First-principles data

trigonal CdGe2I6 in P-3m1 | DFT (LDA) | volume per atom 33.9 A^3/atom
Ge4SSeTe2, nanosheet, +3% in-plane biaxial strain | GLLB-SC | harmonic mean of the directional hole effective masses 0.327 m_0
orthorhombic TiVAs4 in Pnnm | DFT-PBE | computed Eg sampled on the k-grid (possibly larger than the full-zone gap, set to 0 when less than 0.1 eV) 0.00 eV
LuHg in Pm-3m, on the lattice of LuAu | DFT-PBE | DOS within ~0.2 eV of EF 0.735 states/eV per atom | mean Fermi speed 4.871 10⁵ m/s | Hill shear modulus 36.80 GPa | Young's modulus (Voigt–Reuss–Hill average) 99.39 GPa | elastic tensor component C11 135.2 GPa | elastic tensor component C12 98.68 GPa
C15 HfV2 in Fd-3m | DFT-PBEsol | DOS within ~0.2 eV of EF 2.122 states/eV per atom
hexagonal TaNbC2 in P-6m2, P-6m2 ordered phase, 62% dissimilar pairs | DFT (LDA) | DOS within ~0.4 eV of EF 0.758 states/eV per atom
orthorhombic Cu2InGaO4 in Pmma, +4.5% strain applied along the [001] axis | hybrid DFT (HSE06) | computed minimum direct band gap 1.807 eV
hexagonal ScH2Cl in P6/mmm | DFT-PBE | elastic tensor component C33 257.9 GPa | elastic tensor component C44 11.26 GPa | Hill-averaged Poisson ratio 0.282
hexagonal NbWS4 in P-6m2, +1% strain applied along the [11-20] axis | GFN1-xTB (tight binding) | volume per atom 16.9 A^3/atom
α-SnO in P4/nmm, relaxed from Cmce | DFT (LDA) | computed bandgap energy 0.00 eV; vs experiment: band gap 0.7 eV (indirect, approximate)
monoclinic PbPSe3 in P21/c | vdW-DF2 | volume per atom 29.5 A^3/atom
tetragonal Ag2ZnSiSe4 in I-4 | DFT-PBEsol (remark: doubtful) | orientationally averaged electronic relative permittivity εr,∞ 8.769 | mean long-wavelength refractive index 2.961
monoclinic ZrMoS4 in P2/m, at 4 GPa | rev-vdW-DF2 | volume per atom 18.0 A^3/atom
alpha-Li2O, biaxially strained by +3.6% in the (001) plane | DFT-PBE | computed bandgap energy 4.70 eV; vs experiment: unstrained Li2O (Fm-3m): band gap 8.0 eV
Mn2PI in P3m1 | DFT (LDA) | DOS within ~0.2 eV of EF 0.514 states/eV per atom | mean Fermi speed 1.886 10⁵ m/s | maximum atom-resolved spin moment 3.290 μ_B
wolframite-type ScTaO4 | RPBE (remark: doubtful: it includes the strain energy of another functional's geometry) | energy difference ΔE with respect to the P-4m2 phase -157.5 meV per atom
rhombohedral InAlSb2 in R-3m | DFT (r2SCAN) | DOS within ~0.2 eV of EF 0.565 states/eV per atom | mean Fermi speed 7.789 10⁵ m/s
Pt in Fm-3m | rSCAN (remark: doubtful) | DOS within ~0.2 eV of EF 1.760 states/eV per atom
monoclinic Ba4SbNbS8 in C2/m, -1.2% strain applied along the [010] axis | DFT-PBE (remark: doubtful: the k-mesh, or the interpolation on it, may be too coarse) | average nearest-neighbor distance 2.675 angstrom | shortest Ba–neighbor distance in the first coordination shell 3.017 angstrom | maximum first-shell bond length around barium 3.616 angstrom
trigonal WSiC2 in P3m1, biaxially strained by +1% in the (0001) plane | PET-OMat-S (machine-learned potential) | E_strained − E_unstrained 2.760 meV per atom | average in-plane stress (tensile positive) 3.717 GPa
cubic CeZrNi4 in F-43m, +3% strain applied along the [111] axis | DFT (LDA) | volume per atom 13.9 A^3/atom
rhombohedral Ga5PAs4 in R3m, +2% equibiaxial strain in (0001), other strain components zero | DFT-PBEsol (remark: doubtful: the gap is so narrow that the bands may be crossed or inverted) | computed minimum direct band gap 0.146 eV; vs experiment: GaP0.2As0.8 (alloy, F-43m): band gap 1.67 eV (polycrystal, 1e+17 carriers per cm³, 300 K, direct, electroreflectance)
NaLaHf2O6 in I-42m | DFT-PBEsol | computed minimum direct band gap 4.061 eV
trigonal Hf2Ta in P-3m1 | DFT-PBEsol | volume per atom 20.6 A^3/atom
Nb2VW3 in Cmmm | SevenNet-0 (machine-learned potential) | lowest Γ-point phonon frequency excluding acoustic modes (imaginary reported as negative) 40.79 1/cm
cubic Li3Ag in Fm-3m | PW91 | compression modulus 26 GPa
orthorhombic MnFe3 in Pmm2, biaxially strained by -1.6% in the (010) plane | DFT-PBEsol | volume per atom 9.7 A^3/atom
tetragonal TiNbB2 in P4/mmm, cell parameters taken from TiNbC2 | DFT (LDA) | DOS within ~0.2 eV of EF 0.306 states/eV per atom | mean Fermi speed 7.361 10⁵ m/s
orthorhombic MgMnF4 in Cmmm, cell parameters taken from MgCoF4 | DFT-PBEsol | average nearest-neighbor distance 1.963 angstrom | ⟨d⟩ from the Mn site to its 6 NNs 2.062 angstrom
In3Al3N4As2 in P3m1 | DFT (LDA) | DOS within ~0.4 eV of EF 0.071 states/eV per atom
orthorhombic FeCoNi2 in Pmma | EAM (force field) | lowest Γ-point phonon frequency excluding acoustic modes (imaginary reported as negative) 116.2 1/cm
rhombohedral InAlO3 in R32, biaxially strained by -2.4% in the (10-10) plane | HSE06@PBE | computed minimum direct band gap 4.356 eV